First-principles data

The (110) face of cubic Cs$_{3}$AlF$_{6}$ (9.8 Å thick) was studied in DFT-r2SCAN, where its calculated lowest direct bandgap equals 5.763 eV.
Cu3 P1 S4 in Pmn2$_{1}$ was studied in DFT-r2SCAN, where its unit cell dimension a equals 7.224 angstrom, its lattice constant b equals 6.289 angstrom and its c equals 6.038 angstrom. As measured, it has a = 7.282, b = 6.339, c = 6.075 Å (diffraction, on the paper's own axes).
A sheet of TiPS3 in R-3 (2 layers) was studied in PBE+D3(BJ), where its cleavage energy E$_{cl}$ equals 0.44 J m⁻².
Al1 In2 N5 Sc2 in C2/m was studied in MACE-MPA-0 (machine-learned potential), where its softest optical mode frequency at q = 0 (negative if unstable) equals 95.06 1/cm.
Co substituting for Ni in Fe2PtNi in P4/mmm (25% Co) was studied in DFT-PBEsol, where its electronic density of states near the Fermi level (within about 0.4 eV) equals 0.828 states/eV per atom, its degree of spin polarisation around E$_{F}$ equals -35.01 %, its total spin moment per cell equals 26.76 μ_B and its largest atomic spin magnetic moment equals 2.759 μ_B.
Within DFT-PBE, the (010) face of orthorhombic PbF$_{2}$ (3.9 Å thick) is found to have a conduction band minimum below the vacuum level of 2.53 eV.
Within DFT-r2SCAN, SnSiGe2 in P3m1 (under +2% of biaxial strain in the (0001) plane) is found to have an electronic density of states near the Fermi level (within about 0.4 eV) of 0.069 states/eV per atom.
ZrSiS in P4/nmm was studied in DFT (LDA), where its formation energy per atom equals -1.43 eV/atom.
Within DFT-PBEsol, HfSnS4 in P21 (remark: doubtful) is found to have a static dielectric constant of 26.5.
Within DFT (LDA), S$_{\mathrm{F}}$ in cubic CaF$_{2}$ (1/16 substitution) is found to have a total spin moment per cell of 1 μ_B and a largest atomic spin magnetic moment of 0.462 μ_B.
The (11$\bar{2}$0) face of Al1 Ga1 N2 in P3m1 (4.7 Å thick) was studied in DFT-PBEsol, where its conduction band minimum below the vacuum level equals 3.90 eV.
As2 Ga3 Sb1 in Cc was studied in DFT-PBEsol, where its shortest interatomic distance equals 2.455 angstrom.
Within LDA+U, a freestanding sheet of Cl2 Cr1 O2 V1 in Pmm2 (number of layers: 2) (remark: doubtful) is found to have an ionization potential (IP) of 6.38 eV.
The (11$\bar{2}$0) face of Ag1 Cl2 Li1 in R$\bar{3}$m (3.7 Å thick) was studied in DFT-PBEsol, where its ⟨d$_{NN}$⟩ equals 2.305 angstrom, its slab thickness d between the centres of the outermost atoms equals 2.978 angstrom and its shortest interatomic distance equals 2.289 angstrom.
Within PBE+D3(BJ), a freestanding sheet of Janus PtSSe in P3m1 (number of layers: 3) (remark: doubtful) is found to have an electron work function of 5.61 eV.
Within PBE+D3(BJ), Sn$_{\mathrm{Sc}}$ (9-fold site) in Sb1 Sc1 Se1 Te2 in Cm (1/6 substitution) is found to have a unit cell dimension a of 13.97 angstrom, a lattice constant b of 3.895 angstrom, a c of 9.977 angstrom, a mean dopant–neighbour distance over the 9 closest atoms of 3.274 angstrom and a volume change per atom of 2.010 %.